[DFT-HSE06] Mg3BN3 (space group P63/mmc), +1.5% biaxial strain in the (0001) plane: length of lattice vector a = 3.586 Å, unit-cell edge length c = 15.90 Å, mass density = 2.357 g/cm^3, average distance from each atom to its closest neighbor = 1.737 Å, shortest center-to-vertex distance in the N coordination polyhedron = 1.338 Å, maximum distance from N to its first-shell neighbors = 2.071 Å; vs experiment: Mg3BN3 (hexagonal, Mg3BN3(I), low-pressure phase, P63/mmc): density 2.4 g/cm³ (calculated from lattice parameters); unstrained Mg3BN3 (P63/mmc): a = 3.545, c = 16.035 Å (diffraction)
[DFT-PBEsol] Sn2GeSi5 (space group P3m1), +0.8% biaxial strain in the (0001) plane: computed Eg = 0.00 eV
[DD-RSH-CAM] LiRuF6 (space group P312), +2.4% biaxial strain in the (0001) plane: largest atomic spin magnetic moment = 2.113 Bohr magnetons
[DFT (LDA)] ZrGa2 (space group P6/mmm), +3% shear strain between [0001] and [11-20]: density of states within about 0.2 eV of the Fermi energy = 0.180 states/eV per atom, strain energy = 4.542 meV atom⁻¹, stress in shear = 2.880 GPa